Computed values

With DFT (PBEsol), we obtain for Na5H7Se4O18 (P-1) (-1.2% (010) biaxial strain) a computed min. direct gap of 3.302 eV. Calculations on MgBi (P-6m2) (-1% biaxial strain in the (0001) plane) with DFT (PBEsol) yield a strain perpendicular to the (0001) plane of 1.056 %. Calculations on In3P2As (P3m1) (-2% (0001) biaxial strain) with PBE+D3 yield a ΔE vs. the undeformed cell of 8.865 meV per atom and an average in-plane normal stress (+ tensile, − compressive) of -2.699 GPa. With DFT (r2SCAN), we obtain for cubic MoBaO3 (remark: without LO-TO splitting) a maximum zone-center phonon frequency (no LO-TO splitting) of 536 cm⁻¹. With DFT (r2SCAN), we obtain for beta-Si3N4 (P63/m) (-0.8% (0001) biaxial strain) a volume of 10.3 Å^3/atom. In experiments on unstrained Si3N4 (P63/m), the volume is 10.39 Å³/atom (200 K, diffraction). Calculations on CuCo (P-6m2) (-1.6% (10-10) biaxial strain) with vdW-DF yield an electronic density of states near the Fermi level (within about 0.2 eV) of 1.013 states/eV per atom, a ⟨vF⟩ of 3.156 10⁵ m/s, an electron spin polarization in an energy window around EF of -67.19 % and a highest spin magnetic moment among all atomic sites of 1.562 μ_B. With LDA (VWN), we obtain for HfMoSi4 (Cmme) (on the lattice of WMoSi4) (remark: doubtful) an electronic density of states near the Fermi level (within about 0.4 eV) of 0.292 states/eV per atom. Calculations on B2 IrAl (lattice fixed to that of AlCu) with LAK yield a ⟨vF⟩ of 4.977 10⁵ m/s. Calculations on RbNiNb2O7 (Pmc21) with DFT (r2SCAN) yield a highest spin magnetic moment among all atomic sites of 1.810 μ_B. Calculations on VTaIn2O8 (Amm2) (+2.4% uniaxial deformation along [010], cell otherwise fixed) with MACE-MPA-0 (machine-learned potential) yield a ΔE vs. the undeformed cell of 4.599 meV per atom and a uniaxial stress (tension positive) of 4.121 GPa. Calculations on a sheet of Hf2ZrTi2S10 (+1% uniaxial strain in its plane, at right angles to a shortest lattice vector) with DFT (PBEsol) (remark: doubtful) yield an electron effective mass of 0.49 mₑ. Calculations on cubic BaSnO3 (Pm-3m) with HSE06@PBE yield a computed min. direct gap of 2.509 eV. Measurements on it find a smallest direct gap of 3.5 eV (single crystal, onset of direct absorption, approximate, ellipsometry). With DFT (LDA), we obtain for MnRb2Se2 (Ibam) ([010], [100] shear strain component = +5.4%) a highest spin magnetic moment among all atomic sites of 4.624 μ_B. With MACE-MPA-0 (machine-learned potential), we obtain for EuZn2CSe (P3m1) a volume of 17.9 Å^3/atom. With DFT (PBE), we obtain for Al3Co2 (R-3m) an electronic density of states near the Fermi level (within about 0.2 eV) of 0.657 states/eV per atom, an electron spin polarization in an energy window around EF of -23.89 % and a highest spin magnetic moment among all atomic sites of 0.655 μ_B. With DFT (PBEsol), we obtain for ZnO (P42/mnm) (remark: without LO-TO splitting) a maximum zone-center phonon frequency (no LO-TO splitting) of 572 cm⁻¹. In experiments on ZnO (P63mc), the highest zone-centre phonon is 552 cm⁻¹ (the silent B1 mode, at 10 K, by inelastic neutron scattering, on a single crystal). With DFT (PBEsol), we obtain for D022 Al3Ta (ε_[110] = +2%, uniaxial) a volume of 15.8 Å^3/atom. Measurements on unstrained Al3Ta (I4/mmm) find a volume of 15.75 Å³/atom (293 K, diffraction). With Buckingham (force field), we obtain for anatase TiO2 (I41/amd) (ε_[110] = -1%, uniaxial) a ΔE vs. the undeformed cell of 0.571 meV per atom and a uniaxial stress (tension positive) of -1.606 GPa. With PBE0@PBE, we obtain for ZnSiN2 (P3m1) ([11-20], [1-100] shear strain component = +0.75%) a computed min. direct gap of 2.716 eV. Calculations on SnZrSe4 (P2/m) with DFT (LDA) yield a volume of 24.3 Å^3/atom. Calculations on CuMgO2 (Pmn21) with DFT (PBEsol) yield a theoretical density of 4.320 g/cm^3, an average nearest-neighbor distance of 1.942 angstrom, a lattice parameter a of 3.302 angstrom, a lattice parameter b of 5.370 angstrom, a lattice parameter c of 5.196 angstrom and a mean distance between the copper site and the 4 closest atoms of 1.948 angstrom. Calculations on Pd3Fe (C2/m) with EAM (force field) (remark: without LO-TO splitting) yield a maximum zone-center phonon frequency (no LO-TO splitting) of 233 cm⁻¹. Calculations on Si5GeN8 (Pm) with DFT (PBEsol) yield a lattice parameter a of 7.678 angstrom, a lattice parameter b of 2.939 angstrom, a lattice parameter c of 7.701 angstrom, a theoretical density of 3.580 g/cm^3, an average nearest-neighbor distance of 1.742 angstrom and a β angle of the conventional unit cell of 119.8 deg. With DFT (PBE), we obtain for TiZrBa2O6 (P4/mmm) (+3% (100) biaxial strain) an electron effective mass of 0.64 mₑ. Calculations on In2PSb (P-4m2) with DFT (PBEsol) yield a volume of 29.8 Å^3/atom. With DFT (PBEsol), we obtain for La2O2Se (P-3m1) (+0.5% (10-10) biaxial strain) a static dielectric constant of 16.5. Calculations on SnGe2O6 (C222) with DFT (PBE) (remark: doubtful) yield a mh* (harmonic average over directions) of 3.732 mₑ. With SCAN, we obtain for Ti3C2Si MAX phase an electronic density of states near the Fermi level (within about 0.4 eV) of 0.302 states/eV per atom. Calculations on B1 KF (+2.4% biaxial (001) strain at constant perpendicular cell length) with PBE0@PBE yield a computed energy gap of 8.89 eV. When unstrained KF (rocksalt, Fm-3m) is measured, the band gap is 10.9 eV (80 K, direct, Γ15(3/2)-Γ1 interband threshold, optical absorption). Calculations on NiMoP2 (P-3m1) with DFT (PBEsol) (remark: doubtful) yield a ⟨vF⟩ of 4.743 10⁵ m/s. Calculations on Cu2Ag2Co (R3m) with DFT (PBEsol) yield an electronic density of states near the Fermi level (within about 0.2 eV) of 0.617 states/eV per atom, an electron spin polarization in an energy window around EF of -52.41 % and a highest spin magnetic moment among all atomic sites of 1.655 μ_B. Calculations on a 2D slab of ZrHfS2Se2 (biaxial in-plane strain ε = +3%) with DFT (PBE) yield an average nearest-neighbor distance of 2.621 angstrom, a thickness d from the bottommost to the topmost atom of 2.928 angstrom, a minimum first-shell distance around Se of 2.709 angstrom and a distance from Se to its farthest first-shell neighbor of 2.739 angstrom.